First-principles data

Hf3C2N in P-3m1 was studied in HSE12s, where its calculated band gap equals 0.00 eV.
tetragonal Mg3Zn2O5 in I4/mmm (at 12 GPa) was studied in rigid-ion Morse (force field), where its volume per atom equals 8.8 A^3/atom.
trigonal InGaSSe in P3m1 (+1.5% biaxial strain in the (0001) plane) was studied in LDA, where its ΔE vs. the undeformed cell equals 2.901 meV/atom and its average in-plane stress (tensile positive) equals 1.319 GPa.
Within rVV10, monoclinic Hg2Te2SeS3 in Cm (remark: doubtful: the gap is so narrow that the bands may be inverted) is found to have a harmonic mean of the directional hole effective masses of 0.612 m0.
trigonal K2NaTa3O9 in P-3m1 was studied in PBEsol, where its C33 equals 327.4 GPa, its C44 equals 156.5 GPa, its ν_VRH equals 0.247, its polycrystalline longitudinal sound velocity equals 7.286 km/s, its shear sound speed (polycrystalline) equals 4.223 km/s and its Debye temperature derived from elastic moduli equals 600.6 K.
Within MS1, Cd2SeTe in I-42d (at 1 GPa) is found to have a calculated direct band gap of 0.923 eV.
Ta2AlC in Cm was studied in PBEsol, where its volume per atom equals 14.1 A^3/atom.
Within r²SCAN, tetragonal silica in I-42d is found to have a volume per atom of 14.9 A^3/atom. In the lab, SiO2 (P3121) shows a volume of 12.56 Å³/atom (diffraction).
SrLi2GeS2Se2 in C2 was studied in r²SCAN, where its calculated direct band gap equals 2.028 eV.
Mo2GaC MAX phase in P63/mmc was studied in PBEsol, where its volume per atom equals 13.0 A^3/atom.
monoclinic aluminum niobate in P2/c (-1% biaxial strain in the (100) plane) was studied in PBEsol, where its frequency of the lowest Γ-point optical mode (negative values denote imaginary frequencies) equals 154.1 cm-1, its orientationally averaged electronic relative permittivity εr,∞ equals 5.064 and its zero-frequency electronic refractive index (directional average) equals 2.250.
orthorhombic silicon carbide in Imm2 (+1.6% biaxial strain in the (100) plane, other dimensions held) was studied in GLLB-SC, where its calculated direct band gap equals 2.329 eV. Measurements on unstrained SiC (3C, F-43m) find a smallest direct gap of 5.8 eV (X5v-X1c critical point transition, assigned with band calculation, reflectivity).
tetragonal Cd4ZnS5 in I-4m2 was studied in HSE06, where its formation enthalpy equals -0.81 eV atom⁻¹.
NaRuF6 in R-3 (+0.5% biaxial strain in the (0001) plane) was studied in PET-OMat-S (machine-learned potential) (remark: doubtful: it relaxed to a cell whose proportions differ from the given one's by over 8%; without LO-TO splitting), where its ω_max(Γ) equals 633 cm-1.
Within HSE06, monoclinic Y3LuGa2B2 in Cm is found to have a formation enthalpy of -0.40 eV atom⁻¹.
Within PET-MAD-S 1.6 (machine-learned potential), hexagonal CsY2TlSe4 in P-6m2 is found to have a B0 of 38 GPa.
Pt2Mo-type MoNi2 was studied in r²SCAN, where its formation enthalpy equals -0.04 eV atom⁻¹.
Within vdW-DF-cx, BaTe in Pm-3m (-1.5% biaxial strain in the (001) plane) is found to have a ΔE vs. the undeformed cell of 5.053 meV/atom and an average in-plane stress (tensile positive) of -1.557 GPa.
monoclinic Pt2Cl5F3 in Cm was studied in HSE06, where its frequency of the lowest Γ-point optical mode (negative values denote imaginary frequencies) equals 66.40 cm-1.
K2HfNbO6 in Fm-3m was studied in r²SCAN, where its DOS near EF (about ±0.2 eV) equals 0.506 states/eV per atom, its arithmetic mean of the Voigt and Reuss shear moduli equals 101.5 GPa, its Young's modulus (Voigt–Reuss–Hill average) equals 255.0 GPa, its C11 equals 379.7 GPa, its C12 equals 71.56 GPa and its C44 equals 76.29 GPa.
Within PBEsol, orthorhombic Co2RhNi3Zn6 in Immm (remark: without LO-TO splitting) is found to have an ω_max(Γ) of 284 cm-1.
Within optB86b-vdW, rhombohedral Ba2AgSi in R3m is found to have a DOS near EF (about ±0.2 eV) of 0.759 states/eV per atom and an average band velocity magnitude at EF of 2.684 10⁵ m/s.
tetragonal HfZrTa2V4Ge4 in I4mm was studied in MACE-MPA-0 (machine-learned potential), where its formation enthalpy equals -0.50 eV atom⁻¹.
CsHgInI6 in P312 was studied in PBEsol, where its frequency of the lowest Γ-point optical mode (negative values denote imaginary frequencies) equals 19.49 cm-1, its orientationally averaged electronic relative permittivity εr,∞ equals 4.249 and its zero-frequency electronic refractive index (directional average) equals 2.061.
orthorhombic Rb4Li2BiSb in Amm2 was studied in HSE06, where its calculated density equals 3.508 g/cm3, its ⟨dNN⟩ equals 3.228 Å, its cell length a equals 6.570 Å, its lattice constant b equals 11.17 Å, its unit cell dimension c equals 8.853 Å and its average nearest-neighbor distance around Bi (CN = 2) equals 2.749 Å.
Within r2SCAN+rVV10, orthorhombic HfTiNbPd in Cmm2 is found to have a calculated band gap of 0.00 eV.
Within r2SCAN+rVV10, tetragonal scheelite BiVO4 in I41/a (-1.5% biaxial strain in the (110) plane) is found to have a ΔE vs. the undeformed cell of 3.984 meV/atom and an average in-plane stress (tensile positive) of -3.391 GPa.
rhombohedral CaMnC2O6 in R-3 was studied in r²SCAN, where its magnetic moment equals 0.50 Bohr magnetons per atom.
Within rMS-RPBEl, cubic ZrPtCuSn in F-43m is found to have a DOS near EF (about ±0.2 eV) of 0.386 states/eV per atom and an average band velocity magnitude at EF of 5.898 10⁵ m/s.
Within r²SCAN, Ga3AsS2 in Immm is found to have a volume per atom of 18.1 A^3/atom.
Within LDA, monoclinic ZnWSe4 in C2/c (at 3 GPa) is found to have a DOS near EF (about ±0.4 eV) of 0.375 states/eV per atom.
tetragonal ScCoNiB2 in I-4m2 (on the lattice of YCoNiB2) was studied in r2SCAN+rVV10, where its (ρλ)_c equals 8.963 10⁻¹⁶ Ω m².